Q: What does DFT-PBEsol give for a neutral Sn-on-Se antisite defect in Sc4SnC2Se (P-6m2, hexagonal) (calculated in a cell of 32 atoms)?
A: The D(E) averaged from about 0.4 eV below to about 0.4 eV above EF is 0.311 states/eV per atom.

Q: What does DFT-HSE06 give for a (101)-oriented slab of TaAl6 (film thickness ~8 Å, {771}-oriented with respect to the parent cubic axes)?
A: The D(E) averaged from about 0.2 eV below to about 0.2 eV above EF is 0.436 states/eV per atom.

Task: estimate the DFT-PBEsol result for a Pd4Au3Sn2(100) slab (C2/m, monoclinic) (8.4 Å thick film).
Answer: surface energy γ 1.32 J/m²

Q: What does BLYP give for MgNi2O4 (Cmcm, orthorhombic)?
A: The D(E) averaged from about 0.4 eV below to about 0.4 eV above EF is 0.417 states/eV per atom, the spin polarisation near the Fermi level is 10.68 % and the largest atomic spin magnetic moment is 0.769 μB.

Task: estimate the HSE12s result for a Li2PtAl(110) slab (F-43m, cubic) (8.5 Å thick film) (remark: doubtful: it includes the strain energy of another functional's geometry).
Answer: surface energy γ 1.08 J/m²

Q: What does SevenNet-l3i5 (machine-learned potential) give for Cu substituting for Ir in Sc4IrBi2 (C2/c, monoclinic) (1 out of 4)?
A: The substitution energy E_sub is 1.66 eV.

Q: What does DFT-PBEsol give for Al substituting for Mg in Mg2NiCu3 (R-3m, rhombohedral) (1 out of 8)?
A: The D(E) averaged from about 0.4 eV below to about 0.4 eV above EF is 0.393 states/eV per atom.

Q: What does DFT-r2SCAN give for CaIn2Ir4Ge4 (I-42m, tetragonal)?
A: The a-axis lattice constant is 6.902 Å, the cell parameter along the c axis is 8.756 Å, the ρ is 10.58 g/cc, the average nearest-neighbour interatomic distance is 2.507 Å and the minimum atomic pair distance r_min is 2.362 Å.

Task: estimate the DFT-PBEsol result for Y2IrAl3 (P63/mmc, hexagonal).
Answer: D(E) averaged from about 0.4 eV below to about 0.4 eV above EF 0.596 states/eV per atom

Q: What does DFT-PBEsol give for a Ta4PtNi(101) slab (P4/mcc, tetragonal) (3.9 Å thick film)?
A: The surface energy γ is 2.81 J/m².

Q: What does r2SCAN+SOC give for a neutral W-on-Ta antisite in TaW4 (I4/m) (25-atom cell)?
A: The D(E) averaged from about 0.4 eV below to about 0.4 eV above EF is 0.342 states/eV per atom.

Q: What does r2SCAN+rVV10 give for Sn substituting for Sc in delafossite ScCuO2 (R-3m, rhombohedral) (1 out of 13)?
A: The calculated widest gap in the density of states around EF is 1.462 eV and the calculated occupied-unoccupied gap is 0.320 eV.
Experiment gives undoped ScCuO2 (3-layer polytype, R-3m) an optical gap of 3.88 eV (powder, UV-vis absorption spectra).

Task: estimate the HISS result for a Rb2TiCl4Br2(100) slab (I4/mmm, tetragonal) (10.7 Å thick film) (remark: doubtful: it includes the strain energy of another functional's geometry).
Answer: surface energy γ 0.08 J/m²

Q: What does DFT-HSE06 give for Ba2C2Br (C2/c, monoclinic)?
A: The calculated E_gap is 0.00 eV.

Q: What does r2SCANh+SOC give for Ti5Pt5Ge3Si2 (R3m, rhombohedral) (remark: doubtful: the step to a band edge, which was taken from another method's bands, may not hold here)?
A: The calculated widest gap in the density of states around EF is 1.476 eV and the calculated occupied-unoccupied gap is 1.476 eV.

Q: What does DFT (LDA) give for a free-standing 2D crystal of WReTe4 (P-1, triclinic) (2-layer)?
A: The D(E) averaged from about 0.2 eV below to about 0.2 eV above EF is 0.326 states/eV per atom.

Q: What does SevenNet-l3i5 (machine-learned potential) give for RbInSeS (P2/m, monoclinic)?
A: The E_form is -0.85 eV per atom.

Q: What does vdW-DF give for Cu substituting for Zn (site 3 of 4) in MgZn2O3 (Amm2, orthorhombic) (1 out of 8)?
A: The total spin moment ms of the cell is 1 μB and the largest atomic spin magnetic moment is 0.554 μB.

Task: estimate the DFT (LDA) result for a LaBiO2Se(010) slab (P21/m, monoclinic) (8.1 Å thick film).
Answer: ionization potential 4.60 eV

Task: estimate the r2SCAN+D4 result for a Ga5P3As2(100) slab (Imm2, orthorhombic) (5.9 Å thick film) (remark: doubtful: it includes the strain energy of another functional's geometry).
Answer: surface energy γ 1.01 J/m²

Q: What does DFT-PBEsol give for a KCdBiCl6(11-20) slab (P312, trigonal) (13.8 Å thick film)?
A: The ionization potential is 7.17 eV.

Task: estimate the MS-PBEl result for the (010) surface of SrTaF7 (P21/m) (3.6 Å film) (remark: doubtful: it includes the strain energy of another functional's geometry).
Answer: surface energy γ 0.24 J/m²

Task: estimate the BEEF-vdW result for Lu substituting for Y in Y3Rh2NiIn3 (P31m) (1 in 9).
Answer: D(E) averaged from about 0.4 eV below to about 0.4 eV above EF 0.652 states/eV per atom

Q: What does DFT-PBEsol give for a neutral Ti monovacancy in 3R-LiTiS2 (calculated in a cell of 52 atoms)?
A: The D(E) averaged from about 0.4 eV below to about 0.4 eV above EF is 0.415 states/eV per atom.

Q: What does DFT-PBEsol give for the (001) surface of SnS (P4/nmm) (11.8 Å film)?
A: The surface energy γ is 0.13 J/m².

Q: What does DFT-r2SCAN give for In substituting for Sn in CaZnSn (P63mc) (1 in 8)?
A: The a-axis lattice constant is 4.642 Å, the cell parameter along the c axis is 7.605 Å, the avg. dopant–NN distance (10 neighbors) is 3.085 Å and the per-atom volume change ΔV/V0 is 0.287 %.

Q: What does SevenNet-0 (machine-learned potential) give for the (10-11) surface of SrLa2 (P-3m1) (18.6 Å film)?
A: The surface energy γ is 0.21 J/m².

Task: estimate the DFT-r2SCAN result for Mn substituting for Hf (6-fold site) in Hf3Ge2 (P4/mbm, tetragonal) (1 out of 18).
Answer: a-axis lattice constant 7.107 Å, cell parameter along the c axis 3.687 Å, avg. dopant–NN distance (6 neighbors) 2.751 Å and per-atom volume change ΔV/V0 -0.691 %

Q: What does DFT (LDA) give for the (100) surface of SrInP (Pnma) (3.7 Å film)?
A: The surface energy γ is 0.77 J/m².

Q: What does PET-MAD-S 1.6 (machine-learned potential) give for a neutral H interstitial in Ba2Rh (P-3m1) (36-atom cell, Rh-rich)?
A: The formation energy E_f is -0.52 eV.

Q: What does DFT-r2SCAN give for a neutral Zn monovacancy (8-fold site) in Mg5PtZn4 (P4/mmm, tetragonal) (calculated in a cell of 40 atoms)?
A: The mean outward relaxation of the nearest neighbours around the defect is -0.082 Å and the displacement d_max of the most displaced host atom is 0.190 Å.

Task: estimate the r2SCAN+rVV10 result for N substituting for C (next to 3 Ta and 3 W) in TaWMo2C4 (P3m1) (1 in 16).
Answer: substitution energy E_sub -1.96 eV